Computed values

According to PBEsol+D3(BJ), the neutral point defect Al_In (site 4 of 4) in Al1 In2 P1 Sb2 in No. 156 (48-site supercell, all Δμ = 0 relative to the elemental phases) (remark: doubtful: it includes the strain energy of another functional's geometry) has a formation energy of -0.22 eV.

At the vdW-DF3-opt2 level, the neutral point defect Vac_Y in Mg2 Si2 Y1 in No. 123 (supercell of 30 atoms) shows a N(E) within ~0.4 eV of E_F of 0.318 states/eV per atom.

At the HSEsol level, the (10-10) surface of SrPt2CuSi2 in P-3m1 (14.4 Å film) shows a N(E) within ~0.2 eV of E_F of 0.333 states/eV per atom.

At the DFT (PBEsol) level, the point defect S_O (5-fold site) in CsIO3 (cesium iodate) in No. 31 (1-in-18 replacement) (remark: doubtful: it relaxed to a cell whose proportions differ from the given one's by over 8%) shows an energy of substitution of 2.17 eV.

At the hybrid DFT (HSE06) level, the point defect Al_Sn in Fe1 La1 O6 Sn1 Sr1 in No. 7 (1-in-4 replacement) (remark: not the ground state) shows an energy of substitution of -1.38 eV.

According to MACE-MPA-0 (machine-learned potential), K2 Li2 Se4 Ti1 in No. 21 has a mean atomic volume of 28.5 A^3/atom.

At the optB88-vdW level, the point defect Co_Ni in Ir1 Ni2 Zn3 Zr3 in No. 189 (1-in-6 replacement) (remark: doubtful: it includes the strain energy of another functional's geometry) shows an energy of substitution of 0.17 eV.

At the GAM level, the (11-20) facet of Al1 As5 B2 Ga2 in No. 160 (3.7 Å thick layer) shows an electron affinity χ of 3.71 eV.

According to DD-RSH-CAM, ordered Ga0.4Al0.6N in No. 139 has a theoretical widest DOS gap near the Fermi level E_F of 4.235 eV and a theoretical energy of the lowest unoccupied state relative to the highest occupied state of 4.235 eV. In experiments on Ga0.4Al0.6N (alloy, P63mc), the band gap is 5.0 eV (film, 10 K, band-edge photoluminescence peak).

According to DFT (r2SCAN), the point defect Hg_Ag in Ag1 As1 Se4 Tl2 in No. 1 (1-in-4 replacement) has an energy of substitution of 0.86 eV.

At the DFT (r2SCAN) level, Mg1 Rh2 in No. 227 shows a formation energy from the elements of -0.25 eV per atom.

According to HISS, a (100)-cut slab of Co3 Ni2 Pt1 (thickness ≈ 11 Å, indices referred to the ordered cell, Fe substituted for the outermost Ni) has a theoretical bandgap energy of 0.00 eV.

At the hybrid DFT (HSE06) level, Pb substituting for In in In3Te4 in P-43m (1 in 12) shows an energy of substitution of -0.24 eV.

According to BEEF-vdW, Se substituting for P in Al3N2P in I-4m2 (1 in 9) has an energy of substitution of 0.45 eV.

According to MACE-MPA-0 (machine-learned potential), Co2 Mo4 Nb1 Ta2 in No. 12 has a Hill-averaged shear modulus G_H of 78.72 GPa, a Young's modulus (Voigt–Reuss–Hill average) of 210.5 GPa, a highest Gamma-point phonon wavenumber of the calculated cell of 229.3 cm^-1, a ν_H of 0.337, an isotropic aggregate V_P of 5.297 km/s and a transverse elastic wave velocity in the polycrystal of 2.625 km/s.

According to DFT (r2SCAN), the neutral point defect Br_Os in vacancy-ordered double perovskite potassium hexabromoosmate(IV) (36-site supercell, all Δμ = 0 relative to the elemental phases) (remark: doubtful: the cell's symmetry or starting geometry may have kept it from a lower structure) has a formation energy of 3.55 eV.

At the hybrid DFT (HSE06) level, the (110) facet of ordered Hf0.5Ti1.5Pd in No. 99 (4.4 Å thick layer) (remark: doubtful: it includes the strain energy of another functional's geometry) shows a surface energy of 1.96 J m⁻².

According to PBEsol+D3(BJ), the neutral point defect In_i in Hg2 In1 Rb1 Te4 in No. 23 (32-site supercell, all Δμ = 0 relative to the elemental phases) (remark: doubtful: it includes the strain energy of another functional's geometry) has a formation energy of 0.17 eV.

According to hybrid DFT (HSE06), the (11-20) facet of ordered BaAgAs0.5Sb0.5 in No. 187 (7.0 Å thick layer) (remark: doubtful: it includes the strain energy of another functional's geometry) has a surface energy of 0.72 J m⁻².

According to r²SCAN+SOC, the (010) surface of TiNb2Mo3 in Amm2 (11.4 Å film) has a vacuum work function of 4.58 eV.

At the DFT (r2SCAN) level, the point defect Pb_Ga (site 1 of 2) in ordered Ga0.6Al0.4N in No. 44 (1-in-15 replacement) shows a total magnetic moment per cell of 1 Bohr magnetons and a maximum site-projected spin moment of 0.191 Bohr magnetons.

At the PBEsol+DMFT level, the (001) facet of Fe1 Ir3 Ru1 in No. 12 (10.2 Å thick layer) shows a long-time d-shell moment in the paramagnet (maximum over sites) of 1.103 Bohr magnetons, a maximum short-time (τ = 0) d-shell moment of 2.145 Bohr magnetons and a mass enhancement factor of 1.565.

At the B3PW91 level, the point defect Sb_Bi in Ba2 Bi1 O6 Ta1 in No. 148 (1-in-4 replacement) shows a theoretical widest DOS gap near the Fermi level E_F of 3.830 eV and a theoretical energy of the lowest unoccupied state relative to the highest occupied state of 3.830 eV. As measured, Ba2 Bi1 O6 Ta1 (R-3) has a band gap of 3.2 eV (film, 40 nm, optical absorption).

According to LAK, Nb3 S4 in No. 176 (remark: doubtful: it includes the strain energy of another functional's geometry) has a formation energy from the elements of -1.23 eV per atom.